{"formula": "rock salt NaH", "xc": "DFT (r2SCAN)", "V/N [Å3/atom]": 13.8, "measured": "volume 14.53 Å³/atom (diffraction)"}
{"formula": "In₇BSe₂₀ (010)", "sg": "Cm", "xc": "r2SCAN+rVV10", "remark": "perhaps lowered by a distortion", "specific surface energy [J/m2]": 0.39}
{"formula": "Ca₃Ga₃Al₂ (010)", "sg": "Cmcm", "xc": "DFT (r2SCAN)", "r2SCAN energy change on adsorption of CH₄ without dissociation [eV]": -0.16}
{"formula": "Ca₂TiO₄", "sg": "I4/mmm", "xc": "DFT (r2SCAN)", "calculated density [g/cm3]": 3.68, "formation energy with respect to competing phases [meV per atom]": 43, "energy of cohesion [eV/atom]": 6.23}
{"formula": "HfTi3CN3", "sg": "R3m", "xc": "DFT (r2SCAN)", "V/N [Å3/atom]": 10.2}
{"formula": "Sc₂In₂S", "sg": "R-3m", "xc": "DFT (r2SCAN)", "total magnetic moment per atom [Bohr magnetons per atom]": 0.00}
{"formula": "enargite-type Cu₃PSe₄", "case": "P self-interstitial (Pᵢ)", "xc": "r2SCAN, against HSE06's band edges", "donor CTL below the CB minimum [eV]": 1.02, "acceptor CTL w.r.t. VBM [eV]": 0.89, "deepest defect transition level, from the nearer of the VBM and CBM [eV]": 0.17}
{"formula": "BiMoO₄", "sg": "P2₁/c", "xc": "r2SCAN+rVV10", "incompressibility [GPa]": 88}
{"formula": "CaZn(CO3)2", "sg": "R-3", "xc": "DFT (r2SCAN)", "formation energy per atom [eV/atom]": -2.00}
{"formula": "Fe₂CoAl₈ (010)", "sg": "C2/m", "xc": "DFT (r2SCAN)", "WF [eV]": 4.54}
{"formula": "ThIr₂Si₂ (103)", "sg": "I4/mmm", "xc": "DFT (r2SCAN)", "WF [eV]": 4.01}
{"formula": "Li₂Mn₃Si₃O₁₀", "sg": "C2/c", "case": "neutral missing O atom (v(O))", "xc": "r2SCAN+U", "vacancy-induced Δμ_tot [μ_B]": 0.00}
{"formula": "MnGe2Se4", "sg": "P21/m", "xc": "r2SCAN+rVV10", "incompressibility [GPa]": 32}
{"formula": "ThGeTe", "sg": "I4/mmm", "xc": "r2SCAN+rVV10", "formation energy per atom [eV/atom]": -1.15}
{"formula": "Ag₄TeSe₅", "sg": "I4/m", "xc": "DFT (r2SCAN)", "V/N [Å3/atom]": 21.9}
{"formula": "Hf₄GaC₂", "sg": "Cmcm", "xc": "DFT (r2SCAN)", "V/N [Å3/atom]": 15.7}
{"formula": "β-GaSe", "sg": "P63/mmc", "xc": "optB86b-vdW", "total magnetic moment per atom [Bohr magnetons per atom]": 0.00}
{"formula": "RbTlS₄", "sg": "P1", "xc": "r2SCAN+rVV10", "total magnetic moment per atom [Bohr magnetons per atom]": 0.00}
{"formula": "Ca₃Cu₄", "sg": "Cmcm", "xc": "DFT (r2SCAN)", "V/N [Å3/atom]": 20.9}
{"formula": "cubic antiperovskite Mn₃InN", "case": "neutral missing N atom (v(N))", "xc": "DFT (r2SCAN)", "vacancy-induced Δμ_tot [μ_B]": 1.04}
{"formula": "Sr₂CuO₄", "sg": "I4/mmm", "xc": "r2SCAN+rVV10", "formation energy per atom [eV/atom]": -2.09}
{"formula": "VCd₁₆Sn₁₅As₂₄P₈", "sg": "P1", "xc": "r2SCAN+rVV10", "shear modulus μ [GPa]": 26, "Young's modulus [GPa]": 68}
{"formula": "In2AsP", "sg": "P-4m2", "xc": "r2SCANh", "calculated minimum direct band gap [eV]": 0.99, "calculated density [g/cm3]": 5.19, "formation energy with respect to competing phases [meV per atom]": 6}
{"formula": "CaSmAlO₄", "sg": "I4mm", "xc": "r2SCAN+rVV10, averaged at 300 K", "average hole effective mass [m_e]": 1.25}
{"formula": "Hf3ZrB2", "sg": "R-3m", "case": "no spin", "xc": "DFT (r2SCAN)", "formation energy per atom [eV/atom]": -0.38}
{"formula": "HfTi₄N₄", "sg": "I4/m", "xc": "DFT (r2SCAN)", "formation energy per atom [eV/atom]": -1.76}
{"formula": "orthorhombic CrVO4", "sg": "Cmcm", "case": "(112) surface", "xc": "r2SCAN+rVV10", "remark": "about 0.9 eV less on a face of like energy", "χ (semilocal DFT) [eV]": 5.04, "IE (semilocal DFT) [eV]": 7.01}
{"formula": "Zn₈SbP₇Se₈S₁₆", "sg": "Cm", "xc": "r2SCAN+D4", "V/N [Å3/atom]": 21.4}
{"formula": "La₅Bi₄Te", "sg": "Immm", "xc": "DFT (r2SCAN)", "incompressibility [GPa]": 52}
{"formula": "Ca₂Pd₂Al", "sg": "C2/c", "xc": "DFT (LDA)", "V/N [Å3/atom]": 20.3}
{"formula": "LiGaS₂", "sg": "Pna2₁", "xc": "r2SCAN+rVV10", "electron density-of-states effective mass [m_e]": 0.45, "m*_DOS,h [m_e]": 1.37, "smallest vertical gap to the next band up among states near the conduction band edge [eV]": 0.36, "m*e along the lightest axis [m_e]": 0.38, "maximum directional electron effective mass [m_e]": 0.62, "absolute CBM offset between spin channels [eV]": 0.00}
{"formula": "NaHg3", "sg": "P63/mmc", "xc": "DFT (r2SCAN)", "calculated density [g/cm3]": 10.63, "formation energy with respect to competing phases [meV per atom]": -7, "energy of cohesion [eV/atom]": 0.84, "D(EF) [per eV per atom]": 0.30}